We ran MS2 on 1T-titanium diselenide (ε_[1-100] = +1.5%, uniaxial) and found that its reflectivity R(λ = 589 nm) is 40.11 %, its real refractive index (589 nm) is 2.076, its k (589 nm) is 2.099, its real refractive index (193 nm) is 1.024 and its k (193 nm) is 1.579. When unstrained TiSe2 (P-3m1) is measured, the refractive index is 5.92.
We ran r2SCAN on LaHgGa2Al4 (space group P4/mmm) and found that its bulk modulus B is 76 GPa.
When Zr6Ge2N (space group P-31m) is calculated with PET-MAD-S 1.6 (machine-learned potential), the atomic volume is 20.6 Å3/atom.
When niobium pentachloride (space group P6_3/mmc) is calculated with rev-vdW-DF2 (remark: doubtful: two programs disagree under rev-vdW-DF2), the atomic volume is 31.5 Å3/atom. When NbCl5 (C2/m) is measured, the volume is 26.79 Å³/atom (diffraction).
When carbon dioxide (space group P4_2/mnm) is calculated with LDA, the atomic volume is 12.3 Å3/atom. When CO2 (Pa-3) is measured, the volume is 14.82 Å³/atom (150 K, diffraction).
We ran HISS on ordered Sr2Cu3Al0.5Ga0.5 (space group Fmm2) and found that its calculated band gap is 0.00 eV.
When Mn2NiO8 (space group P-3) (all spins aligned parallel) is calculated with HSE06 (remark: doubtful), the calculated band gap is 1.72 eV.
When Nb3PbO6 (space group P6_322) is calculated with PBEsol, the formation energy per atom is -2.34 eV atom⁻¹.
We ran PBEsol on SrCu2Se2 (space group C2/c) (remark: doubtful) and found that its one-third of the trace of the high-frequency dielectric tensor is 8.727 and its zero-frequency electronic refractive index (directional average) is 2.954.
We ran HSE06 on In5GaAs2Sb4 (space group Pm) (remark: doubtful) and found that its electronic density of states near the Fermi level (within about 0.4 eV) is 0.401 states/eV per atom.
When Sc2PdZn (space group Fm-3m) is calculated with WC, the electronic density of states near the Fermi level (within about 0.2 eV) is 0.639 states/eV per atom and the average Fermi velocity is 4.533 10⁵ m/s.
When ordered EuAu5Al0.5Ga0.5 (space group P-4m2) (lattice parameters set to Ca2Au10AlGa values) is calculated with PBEsol, the reflectivity R(λ = 589 nm) is 57.36 %, the real refractive index (589 nm) is 2.612, the k (589 nm) is 3.385, the real refractive index (193 nm) is 1.440 and the k (193 nm) is 1.671.